Calculated properties

compound; symmetry; case; method; remark; result; experimental value
SiI4; I-42m, #121; -; PBEsol+D3(BJ); -; volume per atom 37.1 Å³/atom; SiI4 (Pa-3): volume 42.98 Å³/atom (diffraction)
Kr; Im-3m, #229; pressure: 2 GPa; HSE06+D3; -; volume per atom 38.7 Å³/atom; -
Sr2IrRhZn4; Amm2, #38; [001], [100] shear strain component = +3.38%; r2SCAN+SOC; -; DOS within ~0.2 eV of EF 0.496 states/eV per atom; -
Ag2HfSO6; Fm-3m, #225; -; DFT-PBEsol; doubtful; harmonic mean of the directional hole effective masses 3.029 m0; -
SrPt3B; P4mm; -; PET-OMat-S (machine-learned potential); -; "single-crystal elastic constant C44 38.24 GPa; polycrystalline Poisson's ratio ν (Hill average) 0.354; longitudinal sound velocity vl (polycrystalline) 3.927 km s⁻¹; polycrystalline transverse sound velocity 1.867 km s⁻¹; Debye temperature ΘD from the average sound velocity 243.6 K"; -
Y4O3; I4/mmm; -; MACE-MPA-0 (machine-learned potential); -; "single-crystal elastic constant C44 61.91 GPa; polycrystalline Poisson's ratio ν (Hill average) 0.293; longitudinal sound velocity vl (polycrystalline) 5.684 km s⁻¹; polycrystalline transverse sound velocity 3.077 km s⁻¹; Debye temperature ΘD from the average sound velocity 401.7 K"; -
wurtzite MgS; P63mc, #186; -; WC; -; calculated band-gap energy 3.30 eV; -
Ga4AlAsSb4; Imm2, #44; -; DFT-PBEsol; -; calculated min. direct gap 0.187 eV; -
Pd2Co3In2; C2/m, #12; -; DFT-PBEsol; -; bulk modulus 151 GPa; -
Ba6MgHg; I4/mmm, #139; -; r2SCAN+SOC; -; E_form -0.16 eV atom⁻¹; -
Mn3IrRhSe8; Cm, #8; pressure: 1 GPa; vdW-DF; not the ground state; "DOS within ~0.4 eV of EF 0.397 states/eV per atom; electron spin polarization in an energy window around EF 12.83 %; largest atomic spin magnetic moment 4.105 μB"; -
rhombohedral perovskite BiAlO3; -; +2% (10-10) biaxial strain; DD-r2SCANH; doubtful: the step to a band edge, which was taken from another method's bands, may not hold here; calculated band-gap energy 4.85 eV; -